First-principles data

[DFT (PBEsol)] Y5InN6 (space group P2/m), +1.6% biaxial strain in the (010) plane (remark: without LO-TO splitting): ω_max(Γ) = 551 cm-1
[hybrid DFT (HSE06)] hexagonal CoMnGe, +0.8% biaxial strain in the (10-10) plane: wavenumber of the lowest-lying optical phonon at the Brillouin zone centre (negative if imaginary) = -31.24 cm-1
[r²SCAN+D3(BJ)] ZnN6 (space group P21/c, #14), -0.75% uniaxial strain along [010]: cell parameter a = 3.445 Å, length of lattice vector b = 15.98 Å, c-axis lattice parameter = 7.350 Å, density = 2.638 g cm⁻³, mean NN distance = 1.278 Å, shortest Zn–neighbor distance in the first coordination shell = 1.976 Å; vs experiment: ZnN6 (P21/c): a = 3.459, b = 16.261 Å (experimental cell quoted from ICSD 430428, on the paper's own axes)
[MACE-MPA-0+D3(BJ) (machine-learned potential)] VZn2AcN4 (space group I-42m, #121), -2% uniaxial strain along [001]: mean atomic volume = 12.8 Å³ per atom